The (201) surface of Tl2Cd3ZnO4(BO3)2 (Pbam) was studied in r²SCAN (remark: may be polar), where its γ_surf equals 0.7 J m⁻².
The (010) surface of Na2S2O7 (P-1) was studied in r²SCAN, where its γ_surf equals 0.3 J m⁻².
lutetium sulfide (Fddd) was studied in HSE06, where its calculated band gap Eg equals 2.6 eV. When Lu2S3 (R-3c) is measured, the band gap is 3.44 eV (295 K, optical absorption edge).
The (10-10) surface plane of Ni5AlGe3 (P6_3/mcm) (no spin) was studied in r²SCAN, where its γ_surf equals 0.9 J m⁻².
Na3Nb2O4 (P-3m1) was studied in r²SCAN+rVV10, where its sliding energy barrier equals 0.45 meV/Å^2 and its barrier height for layer gliding (at the higher-barrier gap where there are two) equals 0.45 meV/Å^2.
Within HSE06, thortveitite-type indium disilicate is found to have a calculated minimum direct band gap of 4.79 eV.
Sr5Ca3Nb8Si4O28 (P1) was studied in r²SCAN, where its calculated band gap Eg equals 1.6 eV.
Within r²SCAN, the (111) surface plane of YIrCuIn (F-43m) is found to have a γ_surf of 1.2 J m⁻².
Within r²SCAN, the (001) surface of CoAl3 (C2/m) (no spin) is found to have a γ_surf of 1.7 J m⁻².
Within r²SCAN, the (201) surface plane of Sr2TiGeO6 (P4/mmm) is found to have a γ_surf of 1.3 J m⁻².
Fe2InN (P6_3/mmc) was studied in a learned potential, on a structure that the potential relaxed and DFT didn't, where its volume after relaxation with a machine-learning interatomic potential instead of DFT equals 12.13 Å3/atom, its MLIP formation energy (MLIP-relaxed structure, no DFT relaxation) equals 0.099 eV per atom and its MLIP energy above competing phases (MLIP-relaxed structure, no DFT relaxation) equals 128 meV per atom.
Mg6ScHf5N12 (F222) was studied in r²SCAN, where its mass density equals 7.79 g cm⁻³ and its signed distance to the hull of all other phases (positive above) equals 37 meV per atom.